C4H6O2Te2 (P-1)
functional: r2SCAN+D4
E_f: -0.32 eV atom⁻¹

LiTlGeF6 (F-43m)
functional: GGA-PBEsol
remark: doubtful
orientationally averaged effective hole mass (harmonic average): 1.344 m_e

Au4InSn2Sb (Pmm2)
functional: r²SCAN
a-axis length: 4.008 Å
b-axis length: 4.045 Å
lattice constant c: 10.85 Å
D_calc: 11.91 g/cm^3
mean nearest-neighbour (NN) spacing: 2.805 Å

Ba2Pt3CuSn4 (P-4m2), +4.5% axial strain in the [001] direction
functional: r2SCAN+SOC
average DOS within approximately ±0.2 eV of the Fermi level: 0.492 states/eV per atom

TaCo2 (Fd-3m), -4.5% [111] uniaxial strain, lateral dimensions fixed
functional: r²SCAN
remark: doubtful: the cells may be in different spin or electronic states, so their differences needn't come from the stated change
average DOS within approximately ±0.2 eV of the Fermi level: 1.149 states/eV per atom
spin polarization near the Fermi level: -38.84 %
largest local spin magnetic moment μ_spin: 1.082 μB

CoNi5Cu4 (P4/mmm), -1.6% axial strain in the [100] direction
functional: GGA-PBEsol
lattice constant c: 17.76 Å
D_calc: 9.459 g/cm^3
mean nearest-neighbour (NN) spacing: 2.428 Å
shortest Ni–neighbor distance in the first coordination shell: 2.425 Å
maximum first-shell bond length around nickel: 2.512 Å
mean transverse normal strain: 0.504 %

AuCu (Pm-3m), under biaxial strain of +1.2% in the (001) plane
functional: HSE
average DOS within approximately ±0.2 eV of the Fermi level: 0.229 states/eV per atom
average band velocity magnitude at EF: 15.56 10⁵ m/s

PtTi2Se2Te4 (P-6m2), lattice parameters set to PtMo2Se2Te4 values
functional: PBEsol+DMFT
largest persistent d-electron local moment in the paramagnet: 0.092 μB
highest instantaneous on-site magnetic moment of the d electrons: 1.575 μB
mass enhancement m*/m: 1.071

YSCl (Pmmn)
functional: SevenNet-0+D3(BJ) (machine-learned potential)
volume per atom: 25.8 A^3/atom

MnIr3 (Cmcm)
functional: GGA-PBEsol
magnetic moment: 0.00 μB/atom

C13H10N4Te5 (C2)
functional: r2SCAN+D3(BJ)
volume per atom: 14.7 A^3/atom

Ta5VCr2 (I4/mmm), under biaxial strain of +1.5% in the (110) plane
functional: MACE-MPA-0 (machine-learned potential)
total energy per atom referenced to zero strain: 7.420 meV per atom
half-trace of the in-plane stress tensor (compression negative): 4.830 GPa

Sc4SeO2 (R-3m)
functional: SevenNet-0 (machine-learned potential)
remark: doubtful: it relaxed to a cell whose proportions differ from the given one's by over 8%
volume per atom: 15.0 A^3/atom

C5H5Cl3GaN (P2_1/c)
functional: LDA
volume per atom: 13.0 A^3/atom
lab value: volume = 14.96 Å³/atom (123 K, diffraction)

GeN (Pnnm)
functional: MACE-MPA-0 (machine-learned potential)
volume per atom: 15.5 A^3/atom

CaPb2S3 (P-3m1)
functional: GGA-PBEsol
E_f: -1.10 eV atom⁻¹